DFT results

Crystal; Symmetry; Functional; Result; experiment
HfZrSn3S5Se5; P3m1; PBE+D3(BJ); "ρ_calc 5.530 g/cc; mean nearest-neighbour (NN) spacing 2.625 Å; a 3.721 Å; c-axis length 29.58 Å; mean bond length at the Zr site for 6-fold coordination 2.574 Å; mean bond length at the Hf site for 6-fold coordination 2.619 Å"; -
TiWTa4Al18; Cmmm; DFT (PBEsol); "ρ_calc 6.468 g/cc; mean nearest-neighbour (NN) spacing 2.686 Å; a 8.471 Å; length of lattice vector b 16.18 Å; c-axis length 5.398 Å; mean bond length at the Ti site for 12-fold coordination 2.789 Å"; -
TaNb3C4; Pm-3m; DFT (PBEsol); "ρ_calc 9.589 g/cc; mean nearest-neighbour (NN) spacing 2.223 Å; a 4.447 Å; mean bond length at the Ta site for 6-fold coordination 2.223 Å; mean bond length at the Nb site for 6-fold coordination 2.223 Å"; -
Al3BP4; P-43m; r2SCAN meta-GGA; "ρ_calc 2.463 g/cc; mean nearest-neighbour (NN) spacing 2.174 Å; a 5.258 Å; mean bond length at the B site for 4-fold coordination 2.066 Å; mean bond length at the Al site for 4-fold coordination 2.356 Å"; -
Zn3TeN4; Pmn21; DFT (PBEsol); "ρ_calc 6.294 g/cc; mean nearest-neighbour (NN) spacing 1.982 Å; a 6.560 Å; length of lattice vector b 5.687 Å; c-axis length 5.371 Å; mean bond length at the Te site for 4-fold coordination 1.959 Å"; -
Sn7Ge; P-43m; DFT (PBE); "ρ_calc 5.343 g/cc; mean nearest-neighbour (NN) spacing 2.789 Å; a 6.548 Å; mean bond length at the Sn site for 4-fold coordination 2.850 Å; mean bond length at the Ge site for 4-fold coordination 2.742 Å"; -
HfSnZrTiS8; P2/m; PBE+D3(BJ); "ρ_calc 4.561 g/cc; mean nearest-neighbour (NN) spacing 2.506 Å; a 6.249 Å; length of lattice vector b 3.570 Å; c-axis length 11.31 Å; β (conventional cell) 90.49 °"; -
Nb2Co2SnPb; P-4m2; DFT (PBEsol); "ρ_calc 10.01 g/cc; mean nearest-neighbour (NN) spacing 2.563 Å; mean bond length at the Sn site for 4-fold coordination 2.551 Å; mean bond length at the Pb site for 4-fold coordination 2.588 Å"; -
NaLiZn3Te4; P-43m; DFT (PBEsol); "ρ_calc 5.018 g/cc; mean nearest-neighbour (NN) spacing 2.677 Å; a 6.246 Å; mean bond length at the Na site for 4-fold coordination 2.789 Å; mean bond length at the Li site for 4-fold coordination 2.620 Å"; -
Cd4S2TeSe; Pm; r2SCAN meta-GGA; "ρ_calc 5.245 g/cc; mean nearest-neighbour (NN) spacing 2.599 Å; a 6.076 Å; length of lattice vector b 4.327 Å; c-axis length 8.674 Å; β (conventional cell) 90.03 °"; -
Na2TaNbO6; R3; DFT (PBEsol); "ρ_calc 5.808 g/cc; mean nearest-neighbour (NN) spacing 2.020 Å; a 5.492 Å; c-axis length 13.65 Å; mean bond length at the Nb site for 6-fold coordination 1.984 Å; mean bond length at the Ta site for 6-fold coordination 1.988 Å"; -
TaNbC2; P4/mmm; r2SCAN meta-GGA; "ρ_calc 11.06 g/cc; mean nearest-neighbour (NN) spacing 2.236 Å; mean bond length at the Ta site for 6-fold coordination 2.236 Å; mean bond length at the Nb site for 6-fold coordination 2.236 Å"; -
chalcopyrite magnesium silicon arsenide; I-42d; r2SCAN meta-GGA; "ρ_calc 3.592 g/cc; mean nearest-neighbour (NN) spacing 2.424 Å; a 5.911 Å; c-axis length 10.70 Å; mean bond length at the Si site for 4-fold coordination 2.360 Å"; a = 5.908, c = 10.6 Å
CaPbZrTiO6; Pm; DFT (PBEsol); "ρ_calc 6.014 g/cc; mean nearest-neighbour (NN) spacing 2.012 Å; a 4.308 Å; length of lattice vector b 3.928 Å; c-axis length 7.870 Å; β (conventional cell) 90.22 °"; -
BaSrTiSnO6; Pmmm; DFT (PBEsol); "ρ_calc 6.226 g/cc; mean nearest-neighbour (NN) spacing 2.148 Å; a 4.030 Å; length of lattice vector b 5.669 Å; c-axis length 5.691 Å; mean bond length at the Ti site for 6-fold coordination 1.975 Å"; -
Ga2PSb; Pm; r2SCAN meta-GGA; "ρ_calc 5.011 g/cc; mean nearest-neighbour (NN) spacing 2.437 Å; a 7.101 Å; length of lattice vector b 4.094 Å; c-axis length 9.991 Å; β (conventional cell) 90.09 °"; -
Nb6AlIn; Pm-3; DFT (PBE); "ρ_calc 8.008 g/cc; mean nearest-neighbour (NN) spacing 2.635 Å; a 5.254 Å; mean bond length at the Al site for 12-fold coordination 2.917 Å; mean bond length at the In site for 12-fold coordination 2.958 Å"; -
CuInS2; Ama2; DFT (PBEsol); "ρ_calc 4.846 g/cc; mean nearest-neighbour (NN) spacing 2.323 Å; a 7.759 Å; length of lattice vector b 7.765 Å; c-axis length 11.03 Å; mean bond length at the Cu site for 4-fold coordination 2.292 Å"; CuInS2 (chalcopyrite, I-42d): density = 4.74 g/cm³ (298 K)
Mg3Zn2CdTe6; P31m; r2SCAN meta-GGA; "ρ_calc 4.645 g/cc; mean nearest-neighbour (NN) spacing 2.714 Å; a 7.778 Å; c-axis length 7.381 Å; mean bond length at the Zn site for 4-fold coordination 2.673 Å; mean bond length at the Cd site for 4-fold coordination 2.862 Å"; -
K2La2SiC3O12; Pm; DFT (PBEsol); "ρ_calc 3.656 g/cc; mean nearest-neighbour (NN) spacing 1.604 Å; a 6.335 Å; length of lattice vector b 5.292 Å; c-axis length 8.293 Å; β (conventional cell) 90.23 °"; -
CuPt; P4/mmm; DFT (PBE); "ρ_calc 15.46 g/cc; mean nearest-neighbour (NN) spacing 2.668 Å; mean bond length at the Pt site for 12-fold coordination 2.701 Å; mean bond length at the Cu site for 12-fold coordination 2.701 Å"; CuPt (hongshiite, R-3m): density = 15.63 g/cm³
Cs2PbCdBrCl5; Pmmm; r2SCAN meta-GGA; "ρ_calc 4.165 g/cc; mean nearest-neighbour (NN) spacing 2.919 Å; a 5.529 Å; length of lattice vector b 5.608 Å; c-axis length 10.83 Å; mean bond length at the Br site for 2-fold coordination 2.804 Å"; -
In2GaAlSbAs3; Cm; DFT (PBEsol); "ρ_calc 5.189 g/cc; mean nearest-neighbour (NN) spacing 2.546 Å; a 14.10 Å; length of lattice vector b 4.230 Å; c-axis length 7.332 Å; β (conventional cell) 100.0 °"; -
Sn2GeN4; P21/m; r2SCAN meta-GGA; "ρ_calc 5.723 g/cc; mean nearest-neighbour (NN) spacing 1.920 Å; a 8.539 Å; length of lattice vector b 3.309 Å; c-axis length 8.608 Å; β (conventional cell) 119.1 °"; -